[HSE06] Mg3Er (Fm-3m) (remark: doubtful; without LO-TO splitting): highest zone-center phonon = 239 cm⁻¹
[LDA] NiAs-type scandium monotelluride: density of states within about 0.2 eV of the Fermi level = 0.783 states/eV per atom, mean Fermi velocity = 3.152 10⁵ m/s
[evGW0@r²SCAN] RbK2Nb3O9 (P3m1): calculated band gap = 4.1 eV
[PBEsol] tetragonal Rb2PdF5 (P4/mmm, #123), at 5 GPa (remark: without LO-TO splitting): highest zone-center phonon = 564 cm⁻¹
[PBEsol] rhombohedral PdPbF6 (R-3, #148): lowest optical phonon at the zone centre (negative if imaginary) = 87.41 cm⁻¹, mean electronic relative permittivity = 3.940, long-wavelength refractive index (mean over directions) = 1.985
[PBEsol0] hexagonal NaAgLiSb (P63mc, #186), -0.5% biaxial strain in the (0001) plane: calculated smallest direct gap = 1.007 eV, energy relative to the unstrained cell = 0.482 meV/atom, mean in-plane stress, positive in tension = -0.478 GPa
[r2SCAN] orthorhombic ScYN2 (Pmmn, #59): density = 5.135 g/cm³, mean distance to the nearest neighbour = 2.305 Å, lattice constant a = 3.318 Å, lattice constant b = 4.736 Å, lattice constant c = 6.663 Å, mean distance from the Y site to its 6 nearest neighbours = 2.397 Å
[HSE06] YO2 (C2/m): calculated band gap = 5.9 eV
[PBEsol+DMFT] monoclinic MgV2Br6 (C2/m, #12), on the lattice of MgV2Cl6: calculated band gap = 2.0 eV
[PBEsol] Mn2GaSi (Immm): density of states within about 0.4 eV of the Fermi level = 0.644 states/eV per atom, spin polarisation near the Fermi level = -42.92 %, highest zone-centre vibration of the computed cell = 334.7 cm⁻¹, largest spin moment on one atom = 2.036 μB
[SG4] tetragonal SiS2 (I-42d), +1.6% biaxial strain in the (100) plane, other dimensions held: calculated smallest direct gap = 3.210 eV
[vdW-DF-C09] tetragonal CaMgSe2 (P4/mmm, #123): volume = 23 Å³ per atom
[r²SCAN+rVV10] trigonal LaTiBiO6 (P312, #149): formation energy = -2.6 eV per atom
[PBEsol] cubic Ti3Si (Pm-3n, #223): density = 4.730 g/cm³, mean distance to the nearest neighbour = 2.543 Å, lattice constant a = 4.940 Å, mean distance from the Ti site to its 14 nearest neighbours = 2.870 Å
[GFN1-xTB (tight binding)] rocksalt indium mononitride (Fm-3m, #225), -1% uniaxial strain along [111]: volume = 14 Å³ per atom; vs measured: unstrained InN (P63mc): volume = 15.39 Å³/atom (diffraction)
[HSE06] cubic Ti6PdAg (Pm-3, #200): calculated band gap = 0.0 eV
[PBEsol+DMFT] tetragonal MgLaRhSi2 (I-4m2, #119): calculated band gap = 0.0 eV
[PET-MAD-S 1.6 (machine-learned potential)] cubic TaAgCu2 (Fm-3m, #225): elastic constant C44 = 105.2 GPa, Poisson's ratio (Hill average) = 0.322
[r2SCAN] monoclinic BaSrScSbO6 (Cm, #8): volume = 14 Å³ per atom
[RPA@r²SCAN] zincblende beryllium monoxide: energy relative to the P42/mnm structure = -15.02 meV/atom
[EAM (force field)] hexagonal CuAg (P-6m2, #187): lowest optical phonon at the zone centre (negative if imaginary) = 91.75 cm⁻¹
[N12] tetragonal Sc2VZnN (P4/mmm, #123): density of states within about 0.2 eV of the Fermi level = 0.599 states/eV per atom, spin polarisation near the Fermi level = -7.67 %, largest spin moment on one atom = 0.937 μB
[r2SCAN] orthorhombic ordered Sc0.75Ga0.25N (Cmmm, #65), -1.5% biaxial strain in the (010) plane, other dimensions held (remark: without LO-TO splitting): highest zone-center phonon = 708 cm⁻¹
[PBEsol] rhombohedral Ta2Fe3Mn (R-3m, #166) (remark: doubtful): density of states within about 0.2 eV of the Fermi level = 1.149 states/eV per atom, spin polarisation near the Fermi level = -13.44 %, shear modulus (Hill average) = 118.0 GPa, Young's modulus (Hill average) = 303.2 GPa, elastic constant C11 = 424.1 GPa, elastic constant C12 = 185.3 GPa